DFT results

SnMoW6 (space group Pm-3), same cell size and shape as Nb6MoSn by MS1 => calculated E_gap 0.0 eV
AlHf2Si2 (space group Immm) by r2SCAN => electrical resistivity at 300 K 23 μΩ·cm
Ca4AuGa (space group P4/mmm), on the lattice of Sr4AuGa by SG4 => calculated E_gap 0.0 eV
AgCuB2S4 (space group I-4) by PBEsol => longitudinal sound velocity vl (polycrystalline) 6.286 km s⁻¹, aggregate shear-wave velocity VS 3.225 km s⁻¹, θD^el 438.6 K
BePbN2 (space group I-42d) by HLE16 => directional harmonic mean hole mass ⟨1/mh*⟩⁻¹ 0.320 m₀
Ni4ZrHf2Sb4 (space group I-42m) by PET-OMat-S (machine-learned potential) => average volume per atom 20 A^3/atom
Al2ScYN4 (space group P2/m) by PBEsol on HSE06 bands with spin–orbit coupling => directionally averaged electron mobility at 300 K 359.4 cm²/(V s), average electron mobility μe parallel to the strain plane at 300 K 359.8 cm²/(V s), mobility of electrons along the normal to the strained plane at T = 300 K 358.6 cm²/(V s), directionally averaged hole mobility at 300 K 241.6 cm²/(V s), average hole mobility in the strained plane at 300 K 265.7 cm²/(V s), hole mobility μh normal to the plane of strain at 300 K 193.3 cm²/(V s)
ZrTe2 (space group R-3m) by r2SCAN+D3(BJ) => density of states within about 0.2 eV of the Fermi energy 0.211 states/eV per atom, mean magnitude of the group velocity on the Fermi surface 4.295 10⁵ m/s
Ga3BP4 (space group R3m), at 20 GPa by HSE06 => calculated E_gap 1.1 eV
MgCaSi (space group Pnma) by r2SCAN (remark: without LO-TO splitting) => top zone-centre optical mode 301 1/cm
HgCu2SiSSe3 (space group Cm) by WC (remark: doubtful: the gap is so narrow that the bands may be crossed or inverted) => calculated minimum direct band gap 0.094 eV
BaCaIrAgN (space group Imma), -0.5% biaxial strain in the (001) plane by r2SCAN => unit-cell parameter a 7.497 Å, unit-cell edge length b 7.579 Å, c 7.841 Å, density 7.328 g/cm^3, mean NN distance 2.506 Å, minimum distance from Ag to its nearest neighbors 3.308 Å
ordered ZrS0.5Se0.5Te (space group P3m1), +1.6% axial strain along [11-20] at fixed cross-section by rVV10 (remark: without LO-TO splitting) => top zone-centre optical mode 287 1/cm
AuNi2Pt3 (space group P4/mmm) by HSE06 (remark: doubtful) => average volume per atom 14 A^3/atom
ordered Na1.5Li1.5H2At (space group C222) by r2SCAN+D3(BJ) => conduction-band effective mass 0.48 m₀
SnSrH6 (space group Fm-3m) by HSE06 => calculated minimum direct band gap 3.241 eV
Pt4Ge (space group Cmmm) by BEEF-vdW => calculated E_gap 0.0 eV
B2ClBr5 (space group Pm), at 2 GPa by PET-MAD-S 1.6+D3(BJ) (machine-learned potential) (remark: without LO-TO splitting) => top zone-centre optical mode 884 1/cm
TiAsTe (space group C2/m) by LDA => average volume per atom 19 A^3/atom [experiment: TiAsTe (Immm): volume = 20.00 Å³/atom (153 K, diffraction)]
SnAgCl3 (space group P1) by WC => conduction-band effective mass 1.02 m₀
V2GeN (space group P6_3/mmc), same cell size and shape as Ti2GeN by HSE06 (remark: without LO-TO splitting) => top zone-centre optical mode 572 1/cm
Ba2NiLi (space group R3m) by r2SCAN => density 3.782 g/cm^3, mean NN distance 2.989 Å, unit-cell parameter a 4.536 Å, c 25.15 Å, mean bond length between the Li site and its 3 nearest neighbours 2.619 Å
GdOF (space group R-3m) by SevenNet-0 (machine-learned potential) => average volume per atom 14 A^3/atom
GaAl2As3 (space group R3), same cell size and shape as Al2GaP3 by PBEsol => εs 12